Computed values

With r2SCAN+U, we obtain for La₂MnPtO₆ (P2₁/c) a largest atomic moment of 4.06 μB, a magnetisation of 0.00 T and a lead of parallel spins over the best other order of -27 meV per magnetic atom.
Calculations on ferberite (FeWO₄) (P2/c) with r2SCAN+U yield a largest atomic moment of 3.45 μB, a magnetisation of 0.00 T and a lead of parallel spins over the best other order of -2.7 meV per magnetic atom. Experiment gives FeWO4 (P2/c) an ordered moment of 4.75 μB (for Fe, 30 K, neutron powder diffraction).
With r2SCAN+U, we obtain for UHfO4 (R-3m) (remark: the magnetic order is undecided) a largest atomic moment of 1.70 μB, a magnetisation of 0.32 T and a lead of parallel spins over the best other order of 0.0 meV per magnetic atom.
With r2SCAN meta-GGA, we obtain for TiPtAs (Pnma) a largest atomic moment of 0.77 μB, a magnetisation of 0.23 T, a size of the spin polarisation at Fermi level of 59 % and a lead of parallel spins over the best other order of 4 meV per magnetic atom.
With r2SCAN meta-GGA, we obtain for EuCO3 (P21/m) (remark: the magnetic order is undecided) a largest atomic moment of 6.76 μB, a magnetisation of 1.24 T and a lead of parallel spins over the best other order of 1 meV per magnetic atom.
Calculations on ordered Rb₀.₅Na₀.₅MnN (P4/nmm) with r2SCAN meta-GGA yield a largest atomic moment of 2.75 μB, a magnetisation of 0.00 T, a size of the spin polarisation at Fermi level of 0.0 % and a lead of parallel spins over the best other order of -188 meV per magnetic atom.
With DFT (PBE), we obtain for O'3-NaNiO2 (C2/m) a largest atomic moment of 0.71 μB, a magnetisation of 0.00 T and a lead of parallel spins over the best other order of -1 meV per magnetic atom. In experiments on it, the ordered moment is 1 μB (monoclinic Jahn-Teller distorted layered structure, powder, for Ni, neutron diffraction).
Calculations on CeCo₄Ga (P-6m2) with r2SCAN meta-GGA yield a largest atomic moment of 1.66 μB, a magnetisation of 0.62 T and a size of the spin polarisation at Fermi level of 28 %. Experiment gives CeCo4Ga (alloy, P6/mmm) a saturation moment per atom of 0.3667 μB (4 K, magnetisation to 9 T).
With r2SCAN+U, we obtain for NaCuMn2F8 (P-1) a largest atomic moment of 4.16 μB, a magnetisation of 0.62 T and a lead of parallel spins over the best other order of -29 meV per magnetic atom.
Calculations on Cu3MgCoO6 (C2) with r2SCAN meta-GGA yield a largest atomic moment of 0.60 μB, a magnetisation of 0.00 T and a lead of parallel spins over the best other order of -12 meV per magnetic atom.
Calculations on PbCrO(BO₃) (Pnma) with r2SCAN+U yield a largest atomic moment of 2.39 μB, a magnetisation of 0.00 T and a lead of parallel spins over the best other order of -2 meV per magnetic atom.
Calculations on FrCoFeO4 (F-43m) with r2SCAN+U yield a largest atomic moment of 3.54 μB, a magnetisation of 0.00 T and a lead of parallel spins over the best other order of -618 meV per magnetic atom.
With r2SCAN+U+rVV10, we obtain for Na₂CuV₂F₁₄ (C2) a largest atomic moment of 0.73 μB, a magnetisation of 0.00 T and a lead of parallel spins over the best other order of -83 meV per magnetic atom.
Calculations on GdMg₂Ag (Fm-3m) with r2SCAN meta-GGA yield a largest atomic moment of 7.37 μB, a magnetisation of 0.00 T, a size of the spin polarisation at Fermi level of 0.0 % and a lead of parallel spins over the best other order of -68 meV per magnetic atom.
Calculations on SrVI₆ (R3) with r2SCAN+rVV10 yield a largest atomic moment of 1.37 μB, a magnetisation of 0.04 T and a lead of parallel spins over the best other order of 5 meV per magnetic atom.
Calculations on Ruddlesden-Popper Sr₃Mn₂O₇ with DFT (PBE) yield a largest atomic moment of 2.28 μB, a magnetisation of 0.00 T and a lead of parallel spins over the best other order of -116 meV per magnetic atom.
Calculations on CdMnO₂ (I-42d) with r2SCAN+U yield a largest atomic moment of 4.02 μB, a magnetisation of 0.00 T and a lead of parallel spins over the best other order of -61 meV per magnetic atom.
With r2SCAN meta-GGA, we obtain for InCr₂O₄ (Fd-3m) a largest atomic moment of 2.61 μB, a magnetisation of 0.95 T, a size of the spin polarisation at Fermi level of 32 % and a lead of parallel spins over the best other order of 16 meV per magnetic atom.
With r2SCAN meta-GGA, we obtain for La₂EuMg₃ (P-3m1) a largest atomic moment of 6.99 μB, a magnetisation of 0.00 T, a size of the spin polarisation at Fermi level of 0.0 % and a lead of parallel spins over the best other order of -4 meV per magnetic atom.
Calculations on UNiOs (Imma) with r2SCAN meta-GGA yield a largest atomic moment of 1.52 μB, a magnetisation of 0.35 T, a size of the spin polarisation at Fermi level of 29 % and a lead of parallel spins over the best other order of 22 meV per magnetic atom.
With r2SCAN meta-GGA, we obtain for AgCrSi2O6 (C2/c) (remark: the magnetic order is undecided) a largest atomic moment of 2.42 μB, a magnetisation of 0.32 T and a lead of parallel spins over the best other order of 0.0 meV per magnetic atom.
With r2SCAN+U, we obtain for double perovskite Sm₂CoMnO₆ (remark: 4f moments left out) a largest atomic moment of 2.75 μB, a magnetisation of 0.62 T and a lead of parallel spins over the best other order of 17 meV per magnetic atom.
With r2SCAN meta-GGA, we obtain for SrLaTiMoO₆ (P2₁) a largest atomic moment of 1.42 μB, a magnetisation of 0.00 T and a lead of parallel spins over the best other order of -84.3 meV per magnetic atom.
Calculations on ScCo₂Sb (Fm-3m) with DFT (PBE) yield a largest atomic moment of 1.11 μB, a magnetisation of 0.39 T, a size of the spin polarisation at Fermi level of 100 % and a lead of parallel spins over the best other order of 81 meV per magnetic atom.
With r2SCAN meta-GGA, we obtain for GdBO₃ (Pm-3m) a largest atomic moment of 6.90 μB, a magnetisation of 0.00 T and a lead of parallel spins over the best other order of -2.5 meV per magnetic atom. Experiment gives GdBO3 (C2/c) a saturation moment per atom of 1.32 μB (powder, 2 K, magnetisation saturated in 9 T).
With r2SCAN meta-GGA, we obtain for Cr3VS6 (R3) a largest atomic moment of 2.81 μB, a magnetisation of 0.74 T and a lead of parallel spins over the best other order of 13 meV per magnetic atom. When V0.25Cr0.75S1.5 (alloy, R-3) is measured, the saturation moment per atom is 0.092 μB (5 K, SQUID).
With r2SCAN+U, we obtain for ordered Rb₀.₅K₀.₅Fe₂O₄ (P312) a largest atomic moment of 3.41 μB, a magnetisation of 0.00 T and a lead of parallel spins over the best other order of -171 meV per magnetic atom.
With r2SCAN+U+rVV10, we obtain for Mn₂OCl₂ (I4/mmm) a largest atomic moment of 4.07 μB, a magnetisation of 0.00 T and a lead of parallel spins over the best other order of -104 meV per magnetic atom.
With r2SCAN meta-GGA, we obtain for Mn₂Ni₂N (P4/mmm) a largest atomic moment of 3.06 μB, a magnetisation of 0.00 T, a size of the spin polarisation at Fermi level of 0.0 % and a lead of parallel spins over the best other order of -9.4 meV per magnetic atom.
With DFT (PBE), we obtain for Li2NiMn3O8 (R-3m) a largest atomic moment of 2.41 μB, a magnetisation of 0.59 T, a size of the spin polarisation at Fermi level of 100 % and a lead of parallel spins over the best other order of -72 meV per magnetic atom. In experiments on LiNi0.5Mn1.5O4 (alloy, spinel), the saturation moment per atom is 0.469 μB (4.2 K). In experiments on LiNi0.5Mn1.5O4 (cation-ordered cubic spinel, P4332), the ordered moment is 2.8 μB (for Mn, 5 K, neutron powder diffraction).
With rev-vdW-DF2, we obtain for TiSBr (F-43m) (remark: the magnetic order is undecided) a largest atomic moment of 0.34 μB, a magnetisation of 0.00 T, a size of the spin polarisation at Fermi level of 0.0 % and a lead of parallel spins over the best other order of -5 meV per magnetic atom.
With HSE06 hybrid DFT, we obtain for VO (P6₃/mmc) a largest atomic moment of 2.10 μB and a magnetisation of 0.00 T.